NiAs-type AlAs [P63/mmc], O substituting for As, 1 in 18 by DFT (PBEsol) → energy of substitution -2.71 eV
FeNb2S6 [C2/m] by rVV10 → minimum optical phonon frequency ω_min at the Γ point (imaginary modes negative) -42.32 cm-1
MnFeB2(010) surface [Amm2], film thickness 8.7 Å by DFT (PBEsol) → D(E) averaged from about 0.2 eV below to about 0.2 eV above E_F 0.539 states/eV per atom, spin polarisation near the Fermi level -23.32 %, highest spin moment of any atom 2.811 μB
PdAu2Sn2 [C2/c], (001) surface, 6.6 Å film by HISS (remark: doubtful) → D(E) averaged from about 0.2 eV below to about 0.2 eV above E_F 0.288 states/eV per atom
Mg4Pd5Au(110) surface [P4/mmm], film thickness 9.1 Å by HSE06 hybrid DFT → E_vac − E_F 4.13 eV
Ba4Sr8MgIn3 [I4mm] by r2SCAN meta-GGA → volume 47.8 Å3/atom
ThGe [Fm-3m], In substituting for Ge, 1 in 16 by r2SCAN meta-GGA → D(E) averaged from about 0.4 eV below to about 0.4 eV above E_F 0.399 states/eV per atom
Co4Pt5Zn(110) surface [P4/mmm], film thickness 3.8 Å by r2SCAN meta-GGA → magnetic moment per atom 1.06 Bohr magnetons per atom
Heusler DyAg2In by TASK → calculated band gap 0.00 eV
Heusler TiRu2Si(110) surface, film thickness 6.3 Å by r2SCAN meta-GGA → E_vac − E_F 4.40 eV
Zr2PtSi2Ge, (100) film, about 8 Å thick (on the ordered crystal's own axes) by HSE06 hybrid DFT (remark: doubtful: this k-mesh is coarse for a metal) → E_vac − E_F 4.13 eV
HfCuGe2(101) surface [P4/nmm], film thickness 3.5 Å by DFT (PBEsol) → calculated band gap 0.00 eV; vs measured: bulk HfCuGe2 (P4/nmm): band gap = 0 eV (a metal, no gap)
Ta3V2C5 [R-3m], Vac_Ta^{0} defect (site 1 of 2), 40-atom supercell by r2SCAN meta-GGA → average outward relaxation of the first-neighbor shell around the defect 0.027 Å, max. displacement of host atoms 0.167 Å
Hg3ZnSe2Te2(11-20) surface [R3m], film thickness 11.0 Å by DFT (PBEsol) → surface energy σ 0.13 J/m^2
TiSnPt2Se8 [P-1], Cl_Se defect (site 4 of 4), substituted fraction x = 1/16 by r²SCAN+rVV10 → D(E) averaged from about 0.4 eV below to about 0.4 eV above E_F 0.230 states/eV per atom
Cu2AlBS4(100) surface [I-4], film thickness 5.1 Å by HSE06 hybrid DFT (remark: doubtful: the cells may differ in a second way, such as a distortion that only some of them made, so their differences needn't come from the stated change) → calculated minimum direct band gap 2.701 eV